According to DFT (LDA), the point defect Si(Al) in AlGaInAs3 [P3m1] (25% Si doping) (remark: doubtful) has a net μ_spin per cell of 0.000 Bohr magnetons and a maximum spin magnetic moment on a single atom of 0.000 Bohr magnetons.
At the DFT-PBEsol level, a (101) film of BaMn2P2 (about 11 Å thick, with Sb for the outermost P) shows a calculated bandgap energy of 0.00 eV.
According to DFT-HSE06, a nanosheet of WS2 (tungsten disulfide) [P63/mmc] (1-layer) has an E_vac − E_VBM of 6.07 eV. Measurements on WS2 (R3m) find an ionisation energy of 5.74 eV (film, 1 layer).
At the MACE-MPA-0 (machine-learned potential) level, ScLuGe2O7 [C2] shows a formation energy per atom of -2.77 eV/atom.
At the DFT-PBE level, the (010) surface of TaNbP4 [Cm] (8.1 Å film) (remark: doubtful: it includes the strain energy of another functional's geometry) shows a surface formation energy of 1.95 J m⁻².
According to LAK, Zn3Mg3S2Se3Te [Pm] (remark: doubtful: it includes the strain energy of another functional's geometry) has an energy of mixing ΔE_mix (reference states: Zn6S2Se3Te and Mg6S2Se3Te, both in space group Pm) of 8.634 meV per atom.
According to DFT-r2SCAN, W4RbCsO12 [F-43m] (remark: doubtful: it includes the strain energy of another functional's geometry) has a formation energy per atom of -2.33 eV/atom.
At the DFT-PBEsol level, Sc2BaB2O7 [R32] shows a crystal density of 2.857 g/cm³, a ⟨d_NN⟩ of 1.617 Å, a cell parameter a of 5.245 Å, a c-axis length of 26.41 Å and an average bond length from Sc to its 4 closest atoms of 1.965 Å.
According to DFT-PBE, the point defect Vac(Mo)^{0} in RuMo [P-6m2] (calculated in a cell of 36 atoms) has a N(E) within ~0.4 eV of E_F of 1.022 states/eV per atom.
According to PW91, a nanosheet of SnZrS4 [P2/m] (2L) has an E_vac − E_VBM of 6.59 eV.
At the rev-vdW-DF2 level, a nanosheet of WSeTe [P-3m1] (2L) (remark: doubtful) shows an E_vac − E_VBM of 5.36 eV.
At the PET-MAD-S 1.6 (machine-learned potential) level, a neutral Ta vacancy in TaC [F-43m] (32-atom cell, C-rich) shows a ΔE_f of 3.89 eV.
At the r²SCAN+rVV10 level, a (100)-oriented surface of Al2NiPt [P21] (film thickness 9.5 Å) shows a calculated bandgap energy of 0.00 eV.
According to DFT-PBE, M'-lutetium tantalate [P2/c] has a cell volume per atom of 12.3 Å³ per atom. In the lab, it shows a volume of 11.92 Å³/atom (diffraction).
According to MS2, a (0001)-oriented surface of hcp lutetium (film thickness 16.4 Å) (remark: doubtful: it includes the strain energy of another functional's geometry) has a surface formation energy of 1.32 J m⁻².
At the DFT-PBEsol level, Al3In2P3As2 [R3m] (remark: without LO-TO splitting) shows a highest Γ-point phonon frequency of 448 cm^-1.
At the PET-OMat-S (machine-learned potential) level, Ca2PdCd [Amm2] shows a formation energy per atom of -0.50 eV/atom.
According to DFT-PBEsol, a (010)-oriented surface of Sn8CuAu [C222] (film thickness 11.6 Å) has a work function Φ of 4.07 eV.
At the DFT-PBEsol level, a (11-20)-oriented surface of ordered Hf0.5Zr0.5N [P-6m2] (film thickness 6.3 Å) shows a work function Φ of 3.86 eV.
At the DFT-HSE06 level, TiSiC2 [P3m1] shows a calculated largest E_g near the Fermi energy of 1.917 eV and a calculated E_LUMO − E_HOMO of 1.917 eV.
According to r²SCAN+rVV10, the point defect As(Ga)^{0} (site 3 of 3) in AlGa5As6 [R3] (calculated in a cell of 48 atoms) (remark: doubtful) has a net μ_spin per cell of 0.000 Bohr magnetons.
According to DFT-PBE, Al3As2PO12 [C2] (remark: doubtful) has a harmonic average of the effective mass of holes over crystal directions of 8.371 mₑ.
At the DFT (LDA) level, a (010)-oriented surface of Al4GaP4As [Cm] (film thickness 7.9 Å) shows an E_vac − E_VBM of 5.77 eV.
According to DFT-PBE, the point defect Al(Hg) in HgBa [Pm-3m] (sublattice concentration 1/16) has a cell parameter a of 4.206 Å, an average bond length at the dopant site (8 nearest neighbors) of 3.617 Å and a relative change in volume per atom of -0.244 %.